Simulation summary

We ran optB88-vdW on MgScTi [P4/nmm] (keeping the MgScZr lattice) and found that its density of states within about 0.2 eV of the Fermi level is 1.464 states/eV per atom.
When ordered Zr0.5Ti0.5AgCuIn [P-4m2] is calculated with HSE03+SOC, the volume is 17.4 Å³ per atom.
We ran PET-OMAD-S (machine-learned potential) on Al2Se5 [I4/m] and found that its shear modulus (Hill average) is 24.84 GPa, its Young's modulus (Hill average) is 55.93 GPa, its elastic constant C11 is 54.66 GPa, its elastic constant C12 is -4.11 GPa, its elastic constant C13 is 11.45 GPa and its elastic constant C33 is 92.37 GPa.
We ran r2SCAN+D3(BJ) on SnZr2Se3S3 [P1] and found that its formation energy is -1.27 eV per atom.
When CaZnMg2O4 [Pmm2] is calculated with PBEsol, the calculated band gap is 2.51 eV.
We ran r2SCAN on MgAuAs [P63mc] and found that its volume is 19.6 Å³ per atom.
We ran evGW0@PBEsol on BaNb2O6 [C2/m] (uniaxial strain ∥ [001]: -0.8%) and found that its calculated band gap is 5.85 eV. Experiment gives unstrained BaNb2O6 (C2221) a band gap of 3.77 eV (powder, diffuse reflectance).
We ran r2SCAN on zinc-blende MgSe [F-43m] (+0.75% biaxial strain in the (111) plane) and found that its volume is 26.4 Å³ per atom.
When Mg8In [I4/mmm] is calculated with r2SCAN, the calculated band gap is 0.00 eV.
We ran LDA on GeBi2Te4 [R-3m] (uniaxial strain ∥ [0001]: -1.5%) (remark: without LO-TO splitting) and found that its highest zone-center phonon frequency is 152 cm⁻¹. In the lab, unstrained GeBi2Te4 (R-3m) shows a highest zone-centre phonon of 152 cm⁻¹ (single crystal, 300 K, Raman scattering).
When GaAlO3 [P21/m] is calculated with HSE06, the calculated smallest direct gap is 5.331 eV. Experimentally, GaAlO3 (alloy, R-3c) has a band gap of 6.45 eV (film, XPS energy-loss onset).
When ordered Mg0.25Cd0.75Te [Amm2] is calculated with WC, the formation energy is -0.44 eV per atom.
We ran r2SCAN+rVV10 on VRuCoPt [P-1] and found that its volume is 12.7 Å³ per atom.
When Ga2SiS [I-42d] is calculated with MACE-MPA-0 (machine-learned potential), the bulk modulus is 63 GPa.
When Ti7TaC4 [R3m] is calculated with HSE06, the bulk modulus is 162 GPa.
We ran PBEsol on PtCu3 [Cmmm] and found that its calculated band gap is 0.00 eV. As measured, PtCu3 (disordered fcc (A1), Fm-3m) has a band gap of 0 eV (metallic, no gap).
When Cd2SrBr6 [P-62m] is calculated with AM05, the mean electron effective mass is 0.18 electron masses.
When Ga3VO7 [R3m] is calculated with GFN1-xTB (tight binding), the elastic constant C44 is 12.62 GPa, the Poisson's ratio (Hill average) is 0.392, the longitudinal speed of sound in a polycrystal is 5.415 km/s, the transverse speed of sound in a polycrystal is 2.282 km/s and the elastic Debye temperature is 336.7 K.
When VAu4 [I4/mmm] (+1.5% biaxial strain in the (001) plane) is calculated with r2SCAN, the lattice constant a is 2.896 Å, the lattice constant c is 19.98 Å, the density is 16.63 g/cm³, the mean distance to the nearest neighbour is 2.801 Å, the shortest distance from Au to its first shell of neighbours is 2.738 Å and the longest distance from Au to its first shell of neighbours is 2.954 Å.
When BaTiTa2O8 [P-3m1] is calculated with r2SCAN, the hole mass (harmonic mean over directions) is 2.651 m_e.
We ran PBEsol on InN (uniaxial strain ∥ [11-20]: -0.8%) and found that its volume is 15.3 Å³ per atom. Experiment gives unstrained InN (P63mc) a volume of 15.39 Å³/atom (diffraction).
When LuWO4 [P2/c] (P = 5 GPa) is calculated with HSE06, the volume is 11.5 Å³ per atom.
When Na2MgSiTe4 [I-42m] (keeping the Na2MgSiSe4 lattice) is calculated with LDA+SOC (remark: without LO-TO splitting), the highest zone-center phonon frequency is 370 cm⁻¹.
We ran r2SCAN+rVV10 on TlCdFBr2 [P21/m] (-1% (001) biaxial strain) and found that its longest distance from Br to its first shell of neighbours is 2.859 Å and its strain normal to the (001) plane is 1.386 %.